DFT results

[DFT-PBE] hexagonal WCr3N4 (space group P-6m2), -0.8% isotropic strain within the (11-20) plane (remark: doubtful): N(E) within ~0.2 eV of EF = 0.670 states/eV per atom, energy difference ΔE with respect to the unstrained lattice = 2.836 meV per atom, average in-plane stress (σxx + σyy)/2 (tensile > 0) = -6.355 GPa
[DFT-r2SCAN] rhombohedral ordered Sc0.8In0.2N (space group R-3m) (remark: doubtful: it includes the strain energy of another functional's geometry): enthalpy of formation = -1.74 eV atom⁻¹
[PBE0@PBE] monoclinic GaAlO3 (space group Cm): computed direct gap Eg,dir = 5.927 eV; vs expt.: GaAlO3 (alloy, R-3c): band gap 6.45 eV (film, XPS energy-loss onset)
[DFT-PBE] marcasite-type FeSe2 (space group Pnnm) (remark: doubtful): computed direct gap Eg,dir = 0.831 eV